Simulation summary

crystal, space group, system, method, remark, result, observed
HgGaAsS, R3m, -, r2SCAN, doubtful, lattice thermal conductivity in the c direction at room temperature 2.194 W m⁻¹ K⁻¹, -
C49 TiSi2, -, -, r2SCAN, -, crystallographic density Dx 4.066 g/cm³; average nearest-neighbor distance 2.489 Å; a-axis length 3.528 Å; unit-cell edge length b 13.51 Å; c-axis lattice parameter 3.565 Å; mean bond length between the Ti site and its 10 nearest neighbours 2.658 Å, "density = 3.9 g/cm³ (C49); TiSi2 (Cmcm): a = 3.55, b = 13.49, c = 3.55 Å (film, X-ray diffraction, on the paper's own axes)"
Li3Zr3PdPt2Ga3, "Imm2, orthorhombic", -, r2SCAN, -, mean Pd–neighbor distance (8 nearest neighbors) 2.724 Å, -
Rb4KH5, "R-3m, rhombohedral", under biaxial strain of -2% in the (0001) plane, r2SCAN, -, a-axis length 4.111 Å; c-axis lattice parameter 52.13 Å; crystallographic density Dx 2.521 g/cm³; average nearest-neighbor distance 2.931 Å; minimum first-shell distance around K 2.864 Å; longest K–neighbour distance in the first coordination sphere 2.864 Å, -
Al5P4Sb, "Imm2, orthorhombic", -, HSE06, -, computed bandgap energy 1.17 eV, -
Li3PSe4, "Pmn2_1, orthorhombic", at a pressure of 1.5 GPa, evGW0@r2SCAN, -, computed bandgap energy 3.72 eV, -
Y4S4TeSe, "C2/m, monoclinic", -, PBEsol, without LO-TO splitting, highest Γ-point phonon frequency 319 1/cm, -
Ga2Al2AsN3, "P3m1, trigonal", -, PBEsol, -, enthalpy of formation -0.73 eV/atom, -
TiSnO4, I-4m2, 1 + 1 superlattice, PBEsol, -, volume per atom 12.7 Å3/atom, -
GaTaO4, Cmmm, -, optB88-vdW, -, electron effective mass m* 0.61 m_0, -
zincblende ScN, -, -, HSE06, -, computed bandgap energy 3.63 eV, ScN (Fm-3m): band gap = 0.9 eV
La2InCuSi2, P-6m2, on the lattice of La2AgCuSi2, PBEsol, doubtful: two programs disagree under PBEsol, intraband plasma frequency ωp (E ∥ c) 2.453 eV; (ρλ)_c 18.34 10⁻¹⁶ Ω m², -